{"compound": "chalcopyrite magnesium silicon diphosphide", "method": "r²SCANh", "volume [Å³ per atom]": 20.8, "expt.": "volume 20.65 Å³/atom (diffraction)"}
{"compound": "LuScO3", "space_group": "Pnma", "method": "DFT (PBE)", "volume [Å³ per atom]": 12.2}
{"compound": "cubic perovskite potassium trifluoromagnesate", "method": "DFT (PBE)", "volume [Å³ per atom]": 13.3, "expt.": "volume 12.67 Å³/atom (diffraction)"}
{"compound": "Lu2Ni12As7", "space_group": "P-6", "method": "DFT (r2SCAN)", "volume [Å³ per atom]": 13.3}
{"compound": "tetragonal B2 Nb5 P1", "space_group": "#140", "method": "DFT (r2SCAN)", "volume [Å³ per atom]": 14.1}
{"compound": "BiBrCl2", "space_group": "Pnma", "method": "r²SCAN+D4", "volume [Å³ per atom]": 28.7}
{"compound": "tetragonal Au1 Cl3 K1", "space_group": "#139", "method": "HSEsol", "volume [Å³ per atom]": 28.4}
{"compound": "trigonal Ni1 O8 Tc2", "space_group": "#147", "method": "DFT (r2SCAN)", "volume [Å³ per atom]": 15.4}
{"compound": "orthorhombic Cs1 Gd1 Te3 Zn1", "space_group": "#63", "method": "DFT (PBE)", "volume [Å³ per atom]": 38.2, "expt.": "volume 35.98 Å³/atom (153 K, diffraction)"}
{"compound": "monoclinic Cl4 O1 S1", "space_group": "#8", "method": "r²SCAN+D4", "volume [Å³ per atom]": 28.6}
{"compound": "triclinic Ag1 Br6 Se2", "space_group": "#2", "method": "r²SCAN+rVV10", "volume [Å³ per atom]": 30.3}
{"compound": "orthorhombic Cd1 Cs1 Te3 Tm1", "space_group": "#63", "method": "DFT (r2SCAN)", "volume [Å³ per atom]": 37.7, "expt.": "volume 36.54 Å³/atom (293 K, diffraction)"}
{"compound": "monoclinic B1 Li1 O6 Si2", "space_group": "#5", "method": "DFT (r2SCAN)", "volume [Å³ per atom]": 10.6, "expt.": "B1 Li1 O6 Si2 (P21): volume 11.12 Å³/atom (diffraction)"}
{"compound": "orthorhombic AsCl3 (butter of arsenic)", "space_group": "#19", "method": "r²SCAN+D4", "volume [Å³ per atom]": 28.3}
{"compound": "Hf6Rh7Al16", "space_group": "Fm-3m", "method": "DFT (r2SCAN)", "volume [Å³ per atom]": 15.7}
{"compound": "tetragonal Rb2MoO4 (dirubidium molybdate)", "space_group": "#114", "method": "DFT (r2SCAN)", "volume [Å³ per atom]": 26.4, "expt.": "Rb2MoO4 (C2/m): volume 20.24 Å³/atom (diffraction)"}
{"compound": "orthorhombic Al1 Na3 P2", "space_group": "#72", "method": "vdW-DF3-opt2", "volume [Å³ per atom]": 22.2, "expt.": "volume 22.63 Å³/atom (diffraction)"}
{"compound": "tetragonal Al3 Ga1 Gd1", "space_group": "#107", "method": "DFT (r2SCAN)", "volume [Å³ per atom]": 19.5}
{"compound": "MnSc2S4", "space_group": "Fd-3m", "method": "r²SCAN+rVV10", "volume [Å³ per atom]": 21.1, "expt.": "volume 21.30 Å³/atom (diffraction)"}
{"compound": "trigonal He1 O2 Si1", "space_group": "#152", "method": "PBE0", "volume [Å³ per atom]": 10.4}
{"compound": "La3TaAs5", "space_group": "P63/mcm", "method": "DFT (r2SCAN)", "volume [Å³ per atom]": 23.4}
{"compound": "CsMoCl4", "space_group": "Cmcm", "method": "r²SCAN+U+rVV10", "volume [Å³ per atom]": 31.3}
{"compound": "yuanjiangite (AuSn)", "method": "r²SCAN+rVV10", "volume [Å³ per atom]": 22.6, "expt.": "volume 22.35 Å³/atom (diffraction)"}
{"compound": "TlFeO3", "space_group": "P63/mmc", "method": "DFT (r2SCAN)", "volume [Å³ per atom]": 12.5, "expt.": "TlFeO3 (Pnma): volume 11.28 Å³/atom (diffraction)"}
{"compound": "orthorhombic LaAs (lanthanum monoarsenide)", "space_group": "#63", "method": "DFT (PBE)", "volume [Å³ per atom]": 28.2, "expt.": "LaAs (Fm-3m): volume 28.72 Å³/atom (diffraction)"}
{"compound": "triclinic Cu3 K8 O8", "space_group": "#2", "method": "DFT (r2SCAN)", "volume [Å³ per atom]": 16.1}
{"compound": "triclinic Cs1 Sn2 Te6 Tl1", "space_group": "#1", "method": "r²SCAN+rVV10", "volume [Å³ per atom]": 39.5}
{"compound": "2H-tantalum(IV) telluride", "space_group": "#194", "system": "spin polarisation off", "method": "r²SCAN+rVV10", "volume [Å³ per atom]": 27.1, "expt.": "TaTe2 (C2/m): volume 26.32 Å³/atom (diffraction)"}
{"compound": "NaTaF6", "space_group": "I4/m", "method": "r²SCAN0", "volume [Å³ per atom]": 17.8}
{"compound": "YRh2Si2", "space_group": "Fmmm", "system": "no spin", "method": "DFT (PBE)", "volume [Å³ per atom]": 17.3}
{"compound": "Au2CdAl2", "space_group": "P-4m2", "method": "DFT (r2SCAN)", "volume [Å³ per atom]": 23.3}
{"compound": "Li2ZnCl4", "space_group": "Fd-3m", "method": "DFT (PBE)", "volume [Å³ per atom]": 20.2, "expt.": "volume 19.77 Å³/atom (diffraction)"}